Calculated properties

Si4TaTi2V in Pmm2, under 16 GPa by PET-MAD-S 1.6 (machine-learned potential) → V/N 13 Å^3/atom
Cu2CoSnS4 in Fmm2, +2% biaxial strain in the (001) plane by PET-OMat-S+D3(BJ) (machine-learned potential) → V/N 19 Å^3/atom; vs observed: unstrained Cu2CoSnS4 (I-42m): volume = 19.63 Å³/atom (diffraction)
F5LiNa4 in R-3m by DFT-PBEsol → V/N 11 Å^3/atom
3R-tungsten disulphide, -3.6% biaxial strain parallel to (0001) by PET-OMAD-S+D3(BJ) (machine-learned potential) → V/N 16 Å^3/atom; vs observed: unstrained WS2 (R3m): volume = 17.74 Å³/atom (diffraction)
rock-salt AgBr in Fm-3m by DFT (r2SCAN) → V/N 24 Å^3/atom; vs observed: volume = 24.04 Å³/atom (diffraction)
Mo2Se5Te3W2 in P3m1, [11-20] axis strained uniaxially by -3% by rev-vdW-DF2 → V/N 22 Å^3/atom
InNaOS in Pmm2 by MACE-MPA-0 (machine-learned potential) → V/N 21 Å^3/atom
S4TiZr in Pmmn by MACE-MPA-0 (machine-learned potential) → V/N 24 Å^3/atom
Ge3Si2Sn3 in Pmm2, [010] axis strained uniaxially by +1% by GFN1-xTB (tight binding) → V/N 27 Å^3/atom
La2O3 in P6/mmm, started as P-62m by MACE-MPA-0 (machine-learned potential) → V/N 23 Å^3/atom; vs observed: La2O3 (Ia-3): volume = 18.62 Å³/atom (diffraction)
Ba2FeO6Tl2 in I4/mmm by PBE+U → V/N 17 Å^3/atom
NaCl-type cadmium sulphide by DFT-PBEsol → V/N 20 Å^3/atom; vs observed: CdS (F-43m): volume = 24.81 Å³/atom (diffraction)